{"compound": "MoW3", "space_group": "R-3m", "method": "PET-OMAD-S (machine-learned potential)", "average volume per atom [Å^3/atom]": 16}
{"compound": "InAlSbAs", "space_group": "P3m1", "system": "1 + 1 superlattice", "method": "GGA-PBEsol", "average volume per atom [Å^3/atom]": 28}
{"compound": "cubic Laves phase MgZn2", "method": "GGA-PBE", "average volume per atom [Å^3/atom]": 17, "experiment": "MgZn2 (P63/mmc): volume 16.23 Å³/atom (diffraction)"}
{"compound": "MgZnCd2O4", "space_group": "Cm", "system": "superlattice, 1/1 stacking", "method": "MACE-MPA-0 (machine-learned potential)", "average volume per atom [Å^3/atom]": 14}
{"compound": "3C-GaP", "method": "GFN1-xTB (tight binding)", "average volume per atom [Å^3/atom]": 23, "experiment": "volume 20.24 Å³/atom (diffraction)"}
{"compound": "Ga3AlN2Sb2", "space_group": "Cm", "method": "DFT-LDA", "average volume per atom [Å^3/atom]": 18}
{"compound": "MoWSSe3", "space_group": "P3m1", "system": "1 + 1 superlattice", "method": "DFT-LDA", "average volume per atom [Å^3/atom]": 19}
{"compound": "NaBiTeSe", "space_group": "P3m1", "system": "superlattice, 1/1 stacking", "method": "PET-MAD-S 1.6+D3(BJ) (machine-learned potential)", "average volume per atom [Å^3/atom]": 36}
{"compound": "CeHfO4", "space_group": "P4/nmm", "system": "superlattice, 2/2 stacking", "method": "MACE-MPA-0+D3(BJ) (machine-learned potential)", "average volume per atom [Å^3/atom]": 12}
{"compound": "TaCo3", "space_group": "I4/mmm", "method": "MACE-MPA-0 (machine-learned potential)", "average volume per atom [Å^3/atom]": 12, "experiment": "TaCo3 (Pm-3m): volume 12.36 Å³/atom (diffraction)"}
{"compound": "GaBP2O8", "space_group": "P-4", "system": "superlattice, 1/1 stacking", "method": "GGA-PBEsol", "average volume per atom [Å^3/atom]": 12}
{"compound": "Ga2Al2As3Sb", "space_group": "C2", "method": "GGA-PBEsol", "average volume per atom [Å^3/atom]": 24}
{"compound": "WVSe2Te2", "space_group": "P3m1", "method": "DFT-LDA", "average volume per atom [Å^3/atom]": 21}
{"compound": "Li2Al2P2IBr", "space_group": "P3m1", "system": "superlattice, 2/2 stacking", "method": "MACE-MPA-0 (machine-learned potential)", "average volume per atom [Å^3/atom]": 26}
{"compound": "SnGeSi4", "space_group": "I-4m2", "system": "superlattice, 1/1 stacking", "method": "rSCAN", "average volume per atom [Å^3/atom]": 23}
{"compound": "InAlO3", "space_group": "P6_3/mmc", "method": "MACE-MPA-0 (machine-learned potential)", "average volume per atom [Å^3/atom]": 11}
{"compound": "CoPtCu", "space_group": "Imm2", "method": "GGA-PBEsol", "average volume per atom [Å^3/atom]": 12}
{"compound": "Ga2AsP", "space_group": "P2/m", "system": "superlattice, 1/1 stacking", "method": "GGA-PBE", "average volume per atom [Å^3/atom]": 23}
{"compound": "Zr2GeSiS2", "space_group": "P-4m2", "method": "PET-OMat-S (machine-learned potential)", "average volume per atom [Å^3/atom]": 18}
{"compound": "KTaO3", "space_group": "Pm-3m", "method": "DFT-LDA", "average volume per atom [Å^3/atom]": 12, "experiment": "volume 12.69 Å³/atom (298 K, diffraction)"}
{"compound": "TaWN", "space_group": "R-3m", "system": "4 + 4 superlattice", "method": "GGA-PBEsol", "average volume per atom [Å^3/atom]": 13}
{"compound": "TaSiC2", "space_group": "I-42d", "method": "GGA-PBEsol", "average volume per atom [Å^3/atom]": 12}
{"compound": "SnGeSeS", "space_group": "Pm", "method": "rVV10", "average volume per atom [Å^3/atom]": 26}
{"compound": "LiBiTiSnO6", "space_group": "R3", "system": "superlattice, 1/1 stacking", "method": "MACE-MPA-0 (machine-learned potential)", "average volume per atom [Å^3/atom]": 12}